crystal; space group; case; lab value; theory; remark; calculated min. direct gap [eV]
4H-SiC; P63mc; -; SiC (cubic, F-43m): smallest direct gap = 6.0 eV (300 K); TPSS; -; 3.455
Pb₂Hg₂SeTe₃; No. 8; -; -; HSE06; -; 1.119
ScAlN2; P3m1; -; -; PBEsol; -; 3.151
La₂AlLuO₆; No. 156; -; -; HSE06@PBE; -; 4.177
InS; No. 187; biaxially strained by +3% in the (0001) plane; unstrained InS (β, orthorhombic): smallest direct gap = 2.58 eV; B3PW91; -; 1.298
RbCaHfNbO₆; No. 216; fixed KCaHfNbO₆ cell; -; LDA; -; 2.463
1T-SnSe2; P-3m1; +4.5% shear strain between [1-100] and [11-20]; unstrained SnSe2 (P-3m1): smallest direct gap = 1.62 eV (optical measurement); HSE06@PBE; -; 1.456
K2Zn6O7; P42/mnm; -; -; HSE06; doubtful: the cells may differ in a second way, such as a distortion that only some of them made, so their differences needn't come from the stated change; 2.525
Li2TaNbO6; C2; +1.5% uniaxial strain along [010]; -; HSE06@PBE; -; 5.862
MoWO₆; No. 99; -; -; HSE06@PBE; -; 1.815
Na2SnAs2; Ibam; -; -; HSE06@PBE; -; 1.365
cinnabar-type HgSe; -; -; HgSe (F-43m): band gap = 0.0 eV (zero-gap material); HSE06@PBE; -; 1.135
Sc₂InN₃; No. 164; -; -; HSEsol; -; 3.334
LaTaP2Cl2; R-3m; -; -; HSE06+D3(BJ)-ATM; -; 0.323
SnSi₇Ge₈; No. 8; biaxially strained by +1.2% in the (100) plane; -; HSE06@PBE; -; 0.792
ScAl₃O₆; No. 164; -; -; GW (G0W0 from PBE); -; 6.488
GaAl₅Sb₆; No. 6; -; -; LAK; -; 1.397
ZrO₂; No. 29; uniaxial strain ∥ [100]: -2.4%; unstrained ZrO2 (monoclinic, P21/c): smallest direct gap = 5.3 eV (electron energy loss spectroscopy); HSE06@PBE; -; 6.022
HfSnS2Se2; -; sheet; -; HSE06; doubtful: the step to a band edge, which was taken from another method's bands, may not hold here; 0.973
rock-salt NaBr; Fm-3m; -3.6% biaxial strain in the (001) plane; unstrained NaBr (Fm-3m): band gap = 7.7 eV (single crystal); HSE06@PBE; -; 5.481
HfPtSi; No. 216; -; -; PBE; -; 2.117
Zn₂NCl; No. 156; biaxially strained by +3% in the (0001) plane; unstrained Zn2NCl (Pna21): band gap = 3.21 eV; HSE06; -; 1.168
NaLi₂CuTiSe₄; No. 111; biaxially strained by -1% in the (001) plane; -; HSE06; -; 2.960
H-LaBO₃; No. 11; uniaxial strain ∥ [001]: +1%; -; PBE; -; 4.255